Computed values

When Pb2 Se1 Te3 Zn2 in P4̄m2, No. 115 (at 6 GPa) is calculated with DFT-PBEsol, the volume is 28.9 Å³ per atom.

We ran SevenNet-l3i5 (machine-learned potential) on In₂Te (indium telluride) in Cmcm, No. 63 and found that its volume is 32.4 Å³ per atom.

Measurements on unstrained Sc6WO12 (R-3) find a volume of 11.66 Å³/atom (diffraction). We ran PET-OMAD-S+D3(BJ) (machine-learned potential) on Sc6WO12 in R-3 (+1.2% biaxial strain in the (0001) plane) and found that its volume is 11.2 Å³ per atom.

We ran LAK on O1 Pb3 Si1 in Pm3̄m, No. 221 and found that its volume is 26.2 Å³ per atom.

When Al1 In4 N3 Sb2 in Imm2, No. 44 is calculated with DFT-PBEsol, the volume is 20.5 Å³ per atom.

We ran DFT-HSE06 on C4 Hf1 Si1 Zr2 in P3m1, No. 156 (at 10 GPa) and found that its volume is 13.9 Å³ per atom.

Experimentally, TaCo2 (Fd-3m) has a volume of 12.59 Å³/atom (diffraction). When TaCo2 in Cmcm is calculated with PET-OMat-S (machine-learned potential), the volume is 12.8 Å³ per atom.

We ran PET-OMat-S (machine-learned potential) on the Ti-Mo-Sn compound Ti₂MoSn in P4₂/mmc, No. 131 and found that its volume is 17.3 Å³ per atom.

Experiment gives LaTiO3 (Pm-3m) a volume of 12.05 Å³/atom (diffraction). We ran DFT-r2SCAN on LaTiO₃ (lanthanum titanium oxide) in P3m1, No. 156 and found that its volume is 13.2 Å³ per atom.

We ran DFT-r2SCAN on Pt₁₂AlSi₃ (platinum aluminum silicide) in P4/mmm, No. 123 and found that its volume is 14.6 Å³ per atom.

We ran PET-OMat-S (machine-learned potential) on the Pd-Co-Pt-Ni compound PdCo₂Pt₅Ni₂ in P2/m, No. 10 (-2% uniaxial strain along [100]) and found that its volume is 13.7 Å³ per atom.

When Ba₂LaTaO₆ (barium lanthanum tantalum oxide) in R3̄, No. 148 (-0.75% uniaxial strain along [1-100]) is calculated with DFT-PBEsol, the volume is 15.9 Å³ per atom.

We ran DFT-HSE06 on HfMo₆P₄ (hafnium molybdenum phosphide) in P6̄m2, No. 187 and found that its volume is 14.5 Å³ per atom.

When Sn₂PbSi₅ (tin lead silicide) in Cmm2, No. 35 is calculated with DFT-PBEsol, the volume is 25.3 Å³ per atom.

When V₂MoO₆ (vanadium molybdenum oxide) in P3̄1m, No. 162 is calculated with vdW-DF2, the volume is 10.8 Å³ per atom.

We ran DFT-r2SCAN on Au2SiSe3 in Cmc21 and found that its volume is 26.8 Å³ per atom.

We ran DFT (LDA) on Cs₂MgSi (cesium magnesium silicide) in Cmcm, No. 63 and found that its volume is 37.9 Å³ per atom.

When the Ba-Mg-Zn-Bi compound BaMgZnBi₂ in Cmc2₁, No. 36 is calculated with DFT-PBEsol, the volume is 30.1 Å³ per atom.

In the lab, C4H7BrINS2 (Cc) shows a volume of 14.56 Å³/atom (293 K, diffraction). When C₄H₇BrINS₂ in Cc, No. 9 is calculated with r2SCAN+D3(BJ), the volume is 13.9 Å³ per atom.

We ran revTPSS on As1 In5 Sb4 in R3m, No. 160 and found that its volume is 33.8 Å³ per atom.

We ran r2SCAN+D4 on C₁₆H₁₅ in P1̄, No. 2 (at 0.5 GPa) (remark: doubtful: the cell isn't fully relaxed) and found that its volume is 8.4 Å³ per atom.

We ran DFT-r2SCAN on Ni₃In₂Se₂ shandite (+1% biaxial strain in the (0001) plane) and found that its volume is 17.4 Å³ per atom.

We ran PET-OMAD-S (machine-learned potential) on As2 Ga3 In1 N2 in Cmm2, No. 35 and found that its volume is 17.5 Å³ per atom.

We ran DFT-PBEsol on CaPd₃Ge (calcium palladium germanide) in Imma, No. 74 and found that its volume is 17.8 Å³ per atom.